Within GGA-PBEsol, In2Al2N3As (No. 8) (uniaxially strained by -2.4% along [010]) is found to have a volume of 15.2 Å³/atom.

SnGe4Se2Te3 (Cm) was studied in PET-MAD-S 1.6 (machine-learned potential), where its volume equals 27.4 Å³/atom.

anti-Ruddlesden–Popper Ca4Bi2O (uniaxially strained by +3% along [001]) was studied in GGA-PBEsol, where its volume equals 26.3 Å³/atom.

tantalum phosphide (No. 187) was studied in GGA-PBEsol, where its volume equals 15.5 Å³/atom.

wurtzite CdTe (P63mc) was studied in MACE-MPA-0+D3(BJ) (machine-learned potential), where its volume equals 35.1 Å³/atom. Measurements on CdTe (F-43m) find a volume of 34.01 Å³/atom (diffraction).

HZO (No. 65) ((001) in-plane biaxial strain of -1.5%) was studied in GGA-PBEsol, where its volume equals 12.3 Å³/atom.

HfZrSiGeO8 (I-4m2) (+1.2% biaxial strain in the (001) plane) was studied in PET-MAD-S 1.6 (machine-learned potential), where its volume equals 11.5 Å³/atom.

Within PBE+U, Fe5AgF12 (No. 65) is found to have a volume of 13.3 Å³/atom.

Within PBE+D3, 2H-elemental silver is found to have a volume of 16.8 Å³/atom. In experiments on it, the volume is 17.81 Å³/atom (diffraction).

Within GGA-PBE, B2 HfPt is found to have a volume of 18.5 Å³/atom. Experiment gives it a volume of 16.85 Å³/atom (diffraction).

Within r²SCAN+rVV10, lead(II) selenide (No. 63) is found to have a volume of 28.5 Å³/atom. Measurements on PbSe (Fm-3m) find a volume of 28.71 Å³/atom (diffraction).

YGe2NbO8 (No. 82) (uniaxially strained by -1% along [100]) was studied in SevenNet-l3i5 (machine-learned potential), where its volume equals 11.0 Å³/atom.

YSc6InN8 (C2/m) was studied in GGA-PBEsol, where its volume equals 11.8 Å³/atom.

Within GGA-PBE, GaAlP2 (No. 160) is found to have a volume of 20.9 Å³/atom.

Sc3SbTe6 (R3m) was studied in vdW-DF-cx, where its volume equals 30.3 Å³/atom.

WC-type TaC (P-6m2) was studied in PET-MAD-S 1.6 (machine-learned potential), where its volume equals 11.6 Å³/atom. As measured, TaC (Fm-3m) has a volume of 11.04 Å³/atom (diffraction).

BaMgTi2O6 (No. 38) was studied in PET-OMat-S+D3(BJ) (machine-learned potential), where its volume equals 12.5 Å³/atom.

Within GGA-PBE, CoAg (No. 194) (nonmagnetic calculation) is found to have a volume of 14.1 Å³/atom.

paraelectric LN (No. 167) was studied in SevenNet-l3i5+D3(BJ) (machine-learned potential), where its volume equals 10.9 Å³/atom. Measurements on it find a volume of 10.29 Å³/atom (diffraction).

Within r²SCAN+D3(BJ), MoSeS (C2/m) (-1% biaxial strain in the (100) plane) is found to have a volume of 18.9 Å³/atom.

Li2PbHfSe4 (No. 25) was studied in PET-OMat-S (machine-learned potential), where its volume equals 24.4 Å³/atom.

Within PET-OMAD-S (machine-learned potential), InAl2NP2 (No. 119) is found to have a volume of 17.7 Å³/atom.

Within GGA-PBEsol, In (R-3m) is found to have a volume of 25.3 Å³/atom. In the lab, In (I4/mmm) shows a volume of 26.02 Å³/atom (diffraction).

chalcopyrite zinc germanium arsenide (uniaxially strained by -3% along [001]) was studied in r²SCAN, where its volume equals 22.2 Å³/atom. Measurements on unstrained ZnGeAs2 (I-42d) find a volume of 22.40 Å³/atom (diffraction).

Within PET-MAD-S 1.6 (machine-learned potential), K2PdAgF6 (No. 225) is found to have a volume of 15.8 Å³/atom.

Within GGA-PBEsol, elpasolite (dipotassium sodium hexafluoroaluminate) ((111) in-plane biaxial strain of -0.75%) is found to have a volume of 13.3 Å³/atom. Experiment gives unstrained K2NaAlF6 (Fm-3m) a volume of 13.36 Å³/atom (diffraction).

HfSnSe4 (No. 65) was studied in PET-OMAD-S (machine-learned potential), where its volume equals 26.2 Å³/atom.

sphalerite zinc telluride was studied in r²SCAN, where its volume equals 28.2 Å³/atom. Measurements on ZnTe (F-43m) find a volume of 28.22 Å³/atom (diffraction).

tetrairon nitride (No. 221) was studied in PET-OMat-S (machine-learned potential), where its volume equals 10.8 Å³/atom. Experimentally, Fe4N (P-43m) has a volume of 10.89 Å³/atom (diffraction).

CuAu-ordered GaAlAs2 (P-4m2) was studied in GGA-PBE, where its volume equals 24.1 Å³/atom.

ZnCdIn4O8 (No. 216) was studied in GGA-PBEsol, where its volume equals 13.2 Å³/atom.

CdInAlO4 (No. 160) ((0001) in-plane biaxial strain of +0.75%) was studied in SevenNet-l3i5 (machine-learned potential), where its volume equals 12.8 Å³/atom.